r2SCAN+D3(BJ) gives ScAl2B3N6 (P-6m2) a heat of formation of -0.17 eV per atom.
vdW-DF-C09 predicts that InZn₈Y₂Ag (No. 47) has a heat of formation of -0.27 eV per atom.
DFT-PBE predicts that Co₃SmP₇ (No. 167) has a heat of formation of -0.33 eV per atom.
DFT (LDA) gives YSc2InN4 (I4/mmm) (remark: doubtful: it includes the strain energy of another functional's geometry) a heat of formation of -1.60 eV per atom.
DFT-PBE predicts that FeCuP (No. 189) has a heat of formation of -0.07 eV per atom.
WC gives TiPbSr₂O₆ (No. 87) (remark: doubtful: it includes the strain energy of another functional's geometry) a heat of formation of -2.47 eV per atom.
TPSS gives Zn₂CaAs₂ (No. 164) (remark: doubtful: it includes the strain energy of another functional's geometry) a heat of formation of -0.66 eV per atom.
DFT-PBE gives MoW₂HfN₂ (No. 99) (remark: doubtful: it includes the strain energy of another functional's geometry) a heat of formation of -0.57 eV per atom.
MACE-MPA-0 (machine-learned potential) gives NbTaO₅ (No. 1) (ordering with P1 symmetry, 67% of pairs unlike) a heat of formation of -2.89 eV per atom.
DFT (LDA) gives ZnSe (No. 194) (remark: doubtful: it includes the strain energy of another functional's geometry) a heat of formation of -0.38 eV per atom. Measurements on ZnSe (F-43m) find a formation enthalpy of -160 kJ/mol (298 K, thermochemical tables).
PET-OMat-S (machine-learned potential) predicts that V₂Se₈I (No. 97) has a heat of formation of -0.44 eV per atom.
DFT-PBE gives Sn2CTe6 (C222) a heat of formation of 0.43 eV per atom.
SevenNet-0 (machine-learned potential) predicts that ScInZn₃O₆ (No. 160) has a heat of formation of -1.94 eV per atom.
SevenNet-0+D3(BJ) (machine-learned potential) gives SnSiO₄ (No. 5) a heat of formation of -2.09 eV per atom.
DFT-PBE predicts that Hf₃Si₃N₈ (No. 5) (remark: doubtful: it includes the strain energy of another functional's geometry) has a heat of formation of -1.26 eV per atom.
DFT-PBE gives Ge11Sn (Cm) a heat of formation of 0.02 eV per atom.
optB88-vdW predicts that NbSSe (No. 160) (remark: doubtful: it includes the strain energy of another functional's geometry) has a heat of formation of -1.03 eV per atom.
DFT-PBE predicts that AuNaCs₂Cl₆ (No. 139) has a heat of formation of -1.33 eV per atom.
DFT-PBEsol gives Ti₂N₂O (No. 36) a heat of formation of -1.91 eV per atom.
MACE-MPA-0 (machine-learned potential) predicts that SnHgLi (No. 194) has a heat of formation of -0.19 eV per atom.
AM05 predicts that MnTiPb₂O₆ (No. 123) (remark: doubtful: it includes the strain energy of another functional's geometry) has a heat of formation of -1.91 eV per atom.
PBE+U gives FeW₄Hf₃Gd₆ (No. 194) a heat of formation of 0.28 eV per atom.
DFT-PBE predicts that AgLi7O4 (P2/m) (remark: doubtful: it includes the strain energy of another functional's geometry) has a heat of formation of -1.38 eV per atom.
DFT-PBEsol gives BaCaSn2O6 (P4/mmm) a heat of formation of -2.24 eV per atom.
DFT-PBEsol gives Sr₂BaGe₃O₉ (No. 123) a heat of formation of -2.32 eV per atom.
DFT-PBE gives Pb₂Fe₄Sr (No. 140) a heat of formation of 0.21 eV per atom.
DFT (LDA) gives In4B2N3P3 (P3m1) (remark: doubtful: it includes the strain energy of another functional's geometry) a heat of formation of 0.08 eV per atom.
DFT-r2SCAN predicts that GeSi₃O₈ (No. 150) (ordering with P321 symmetry, 12% of pairs unlike) has a heat of formation of -2.72 eV per atom.
DFT (LDA) gives V₂HgS₄ (No. 227) (remark: doubtful: it includes the strain energy of another functional's geometry) a heat of formation of -0.75 eV per atom.
DFT-PBEsol predicts that ScLaO₃ (No. 164) has a heat of formation of -3.42 eV per atom.
DFT-r2SCAN predicts that WHfO₅ (No. 107) has a heat of formation of -2.79 eV per atom.
DFT (LDA) predicts that HgPbI₄ (No. 166) has a heat of formation of -0.80 eV per atom.